First-principles data

sX-LDA gives chromium disilicide in Fddd a calculated largest E$_g$ near the Fermi energy of 0.338 eV and a calculated gap between the highest occupied and lowest unoccupied levels of 0.338 eV. Experiment gives CrSi2 (P6222) a band gap of 0.36 eV (single crystal, indirect, optical).
HSE12 gives zinc telluride in P6$_4$22 a calculated largest E$_g$ near the Fermi energy of 1.765 eV and a calculated gap between the highest occupied and lowest unoccupied levels of 1.765 eV. As measured, ZnTe (cubic, F-43m) has a band gap of 2.26 eV (300 K).
DD-RSH-CAM predicts that a neutral native Ag interstitial (Ag$_\text{i}$) in Cs$_2$ScAgF$_6$ in Fm$\bar{3}$m (40-site supercell) has a calculated largest E$_g$ near the Fermi energy of 5.484 eV, a calculated gap between the highest occupied and lowest unoccupied levels of 2.533 eV, a total magnetic moment per cell of 1 Bohr magnetons and a maximum site-projected spin moment of 0.113 Bohr magnetons.
HSE06 hybrid DFT predicts that a Zn-on-Ni substitution (Zn$_\text{Ni}$) in Y$_2$CoNiO$_6$ in R$\bar{3}$ (substitution level 1/4) has a calculated largest E$_g$ near the Fermi energy of 2.183 eV, a calculated gap between the highest occupied and lowest unoccupied levels of 2.183 eV, a total magnetic moment per cell of 10 Bohr magnetons and a maximum site-projected spin moment of 1.665 Bohr magnetons.
DD-r2SCANH gives the neutral O interstitial (O$_\text{i}$) in calcium fluosilicate in R$\bar{3}$ (32-site supercell) a calculated largest E$_g$ near the Fermi energy of 11.83 eV and a calculated gap between the highest occupied and lowest unoccupied levels of 11.83 eV.
r2SCAN meta-GGA predicts that chalcopyrite-type zinc germanium diphosphide has a calculated largest E$_g$ near the Fermi energy of 1.430 eV and a calculated gap between the highest occupied and lowest unoccupied levels of 1.430 eV. As measured, it has a band gap of 2.2 eV.
HSE06 hybrid DFT predicts that a neutral Cd vacancy (site 1 of 6) in Cd6HgSe7 in R3m (42-atom cell) (remark: doubtful: the run may have ended in a false, metastable or unconverged electronic or spin state) has a calculated largest E$_g$ near the Fermi energy of 0.854 eV and a calculated gap between the highest occupied and lowest unoccupied levels of 0.000 eV.
DD-r2SCANH predicts that a C-on-N substitution (C$_\text{N}$) (site 6 of 8) in Sc$_4$GaAl$_3$N$_8$ in Cm (substitution level 1/24) has a calculated largest E$_g$ near the Fermi energy of 2.574 eV, a calculated gap between the highest occupied and lowest unoccupied levels of 2.574 eV, a total magnetic moment per cell of 1 Bohr magnetons and a maximum site-projected spin moment of 0.370 Bohr magnetons.
HSE06 hybrid DFT gives Cs$_2$RbAlCl$_6$ in Fm$\bar{3}$m a calculated largest E$_g$ near the Fermi energy of 5.990 eV and a calculated gap between the highest occupied and lowest unoccupied levels of 5.990 eV.
DD-r2SCANH gives disilver hydrogen phosphate in P3$_1$12 a calculated largest E$_g$ near the Fermi energy of 4.281 eV and a calculated gap between the highest occupied and lowest unoccupied levels of 4.281 eV.
r2SCAN+SOC predicts that SnZnSeTe in Cm has a calculated largest E$_g$ near the Fermi energy of 0.273 eV and a calculated gap between the highest occupied and lowest unoccupied levels of 0.273 eV.
DFT (PBEsol) predicts that NaSrLaBr6 in P3 has a calculated largest E$_g$ near the Fermi energy of 3.197 eV and a calculated gap between the highest occupied and lowest unoccupied levels of 3.197 eV.
CAM-B3LYP gives Mg$_5$Zn$_3$O$_8$ in R$\bar{3}$m a calculated largest E$_g$ near the Fermi energy of 7.078 eV and a calculated gap between the highest occupied and lowest unoccupied levels of 7.078 eV.
PBE0 predicts that Cd$_3$Hg$_3$S$_5$Te in Cm has a calculated largest E$_g$ near the Fermi energy of 1.891 eV and a calculated gap between the highest occupied and lowest unoccupied levels of 1.891 eV.
HSE06 hybrid DFT gives a Be-on-Zn substitution (Be$_\text{Zn}$) in chalcopyrite zinc germanium diarsenide (substitution level 1/8) a calculated largest E$_g$ near the Fermi energy of 1.190 eV and a calculated gap between the highest occupied and lowest unoccupied levels of 1.190 eV. In the lab, undoped ZnGeAs2 (I-42d) shows a band gap of 1.15 eV.
MS-PBEl predicts that a Li-on-Si substitution (Li$_\text{Si}$) (site 2 of 2) in kyanite (Al$_2$SiO$_5$) (substitution level 1/8) has a calculated largest E$_g$ near the Fermi energy of 4.947 eV and a calculated gap between the highest occupied and lowest unoccupied levels of 0.412 eV. In the lab, undoped Al2SiO5 (kyanite, P-1) shows a band gap of 9.4 eV (300 K, normal-incidence specular reflectance).
DD-r2SCANH predicts that Fr$_3$IrF$_6$ in Fm$\bar{3}$m has a calculated largest E$_g$ near the Fermi energy of 6.631 eV and a calculated gap between the highest occupied and lowest unoccupied levels of 6.631 eV.
GW (G₀W₀@r2SCAN) gives neutral As on the P site (As$_\text{P}$) (site 1 of 2) in Al$_7$P$_4$As$_3$ in P1 (28-site supercell) a calculated largest E$_g$ near the Fermi energy of 2.229 eV and a calculated gap between the highest occupied and lowest unoccupied levels of 2.229 eV.
HSE06 hybrid DFT predicts that CsHgAlF$_6$ in P312 has a calculated largest E$_g$ near the Fermi energy of 5.293 eV and a calculated gap between the highest occupied and lowest unoccupied levels of 5.293 eV.
HSE06+D3(BJ) gives orthorhombic SiP2 in Pnma a calculated largest E$_g$ near the Fermi energy of 1.965 eV and a calculated gap between the highest occupied and lowest unoccupied levels of 1.965 eV. In experiments on it, the optical gap is 2.06 eV (5.5 K, A-exciton photoluminescence).
HSE06 hybrid DFT predicts that a Co-on-Ni substitution (Co$_\text{Ni}$) in Ba$_3$NiO$_4$ in R$\bar{3}$c (substitution level 1/4) (remark: doubtful) has a calculated largest E$_g$ near the Fermi energy of 2.764 eV.
TASK gives As substituting for S in Tl2HSI in P4mm (1 in 6) a calculated largest E$_g$ near the Fermi energy of 1.975 eV and a calculated gap between the highest occupied and lowest unoccupied levels of 0.000 eV.
PBE0 predicts that a neutral Cd interstitial in KAg3CdC6N6 in P312 (34-atom cell) (remark: doubtful) has a calculated largest E$_g$ near the Fermi energy of 2.193 eV.
BLYP gives a neutral H vacancy (V$_\text{H}$) in a sheet of H$_2$Cd$_2$O$_3$ (28-site supercell) a calculated largest E$_g$ near the Fermi energy of 1.007 eV and a calculated gap between the highest occupied and lowest unoccupied levels of 0.000 eV.
HSE06 hybrid DFT predicts that Se substituting for N in ZnCN2 in C2 (1 in 16) has a calculated largest E$_g$ near the Fermi energy of 2.103 eV, a calculated gap between the highest occupied and lowest unoccupied levels of 2.103 eV, a total magnetic moment per cell of 1 Bohr magnetons and a maximum site-projected spin moment of 0.160 Bohr magnetons. Measurements on undoped ZnCN2 (I-42d) find a band gap of 4.32 eV (indirect gap).
GW (G₀W₀@r2SCAN) gives a Sb-on-Si substitution (Sb$_\text{Si}$) in MgCu$_2$SiS$_4$ in Pmn2$_1$ (substitution level 1/4) a calculated largest E$_g$ near the Fermi energy of 1.095 eV and a calculated gap between the highest occupied and lowest unoccupied levels of 0.740 eV. As measured, undoped MgCu2SiS4 (orthorhombic, Pmn21) has a band gap of 3.2 eV.
r2SCAN+rVV10 predicts that SrAuO2 in C2/m has a calculated largest E$_g$ near the Fermi energy of 1.778 eV and a calculated gap between the highest occupied and lowest unoccupied levels of 1.778 eV.
HSE06 hybrid DFT predicts that a Cr-on-Ag substitution (Cr$_\text{Ag}$) in tetragonal silver gallium disulfide (substitution level 1/8) (remark: doubtful) has a calculated largest E$_g$ near the Fermi energy of 0.840 eV. In the lab, undoped AgGaS2 (I-42d) shows a band gap of 2.73 eV.
HSE06 hybrid DFT predicts that Cs$_4$HClBr$_2$ in P2/m has a calculated largest E$_g$ near the Fermi energy of 4.192 eV and a calculated gap between the highest occupied and lowest unoccupied levels of 4.192 eV.
HSE06 hybrid DFT predicts that nickel cyanamide in Cmcm (remark: doubtful) has a calculated largest E$_g$ near the Fermi energy of 3.277 eV and a calculated gap between the highest occupied and lowest unoccupied levels of 3.277 eV.
HSE06 hybrid DFT gives a Bi-on-Sb substitution (Bi$_\text{Sb}$) in Al$_7$P$_4$Sb$_3$ in R3 (substitution level 1/12) a calculated largest E$_g$ near the Fermi energy of 1.838 eV and a calculated gap between the highest occupied and lowest unoccupied levels of 1.838 eV.
HSE06 hybrid DFT predicts that I substituting for S (site 2 of 2) in a sheet of W3MoS4Te4 (1 in 12) has a calculated largest E$_g$ near the Fermi energy of 0.960 eV, a calculated gap between the highest occupied and lowest unoccupied levels of 0.306 eV, a total magnetic moment per cell of 1 Bohr magnetons and a maximum site-projected spin moment of 0.406 Bohr magnetons.